[rVV10] La2Sc2InN5 in R3m, on the lattice of Y2Sc2InN5: computed band gap = 0.32 eV
[PBEsol+D3(BJ)] beta-GaN, ε_biax = +2.4% in the (110) plane: lowest optical phonon at the zone centre (negative if imaginary) = 507.5 cm⁻¹, mean electronic relative permittivity = 6.162, long-wavelength refractive index (mean over directions) = 2.482; vs experimental value: unstrained GaN (zinc blende, F-43m): electronic permittivity = 5.35 (single crystal, 300 K); unstrained GaN (zincblende, F-43m): refractive index = 2.5 (at 413 nm)
[PBEsol] PdRh3 in P4/mmm: resistivity times mean free path, ρλ (in the basal plane) = 4.043 10⁻¹⁶ Ω m², resistivity times mean free path, ρλ (along c) = 5.525 10⁻¹⁶ Ω m²
[PBEsol0] InGa2Al2Sb5 in I-4m2: lowest optical phonon at the zone centre (negative if imaginary) = 43.10 cm⁻¹
[HSE06] In3Al3As2Sb4 in P3m1: formation energy = -0.28 eV per atom
[PBEsol] ZnAlAsSe in R3m: volume = 22.6 Å³ per atom
[PBEsol] LiAlC2O6 in R-3 (remark: without LO-TO splitting): highest zone-center phonon = 1446 cm⁻¹
[r2SCAN] LuPtGe3 in I4mm, using the LaPtGe3 cell parameters: resistivity times mean free path, ρλ (along c) = 43.18 10⁻¹⁶ Ω m²
[PBEsol] B2 YZn in Pm-3m, at p = 1 GPa: density of states within about 0.2 eV of the Fermi level = 1.162 states/eV per atom, mean Fermi velocity = 2.829 10⁵ m/s, shear modulus (Hill average) = 35.24 GPa, Young's modulus (Hill average) = 90.46 GPa, elastic constant C11 = 98.72 GPa, elastic constant C12 = 55.07 GPa; vs experimental value: YZn (Pm-3m) at ambient pressure: C11 = 99.7 GPa (single crystal, single-crystal measurement), C12 = 46.5 GPa (single crystal, single-crystal measurement)
[r2SCAN] Na3AuO in Pm-3m, +3% biaxial strain in the (001) plane: density = 4.800 g/cm³, mean distance to the nearest neighbour = 2.475 Å, shortest distance from O to its first shell of neighbours = 2.237 Å, longest distance from O to its first shell of neighbours = 2.335 Å, strain normal to the (001) plane = -1.351 %
[PBEsol] Sr2CAs2BrI in Cm: lowest optical phonon at the zone centre (negative if imaginary) = 30.32 cm⁻¹
[PBEsol] Pd3In in Pm-3m, uniaxially strained by +1.6% along [110] (remark: without LO-TO splitting): highest zone-center phonon = 205 cm⁻¹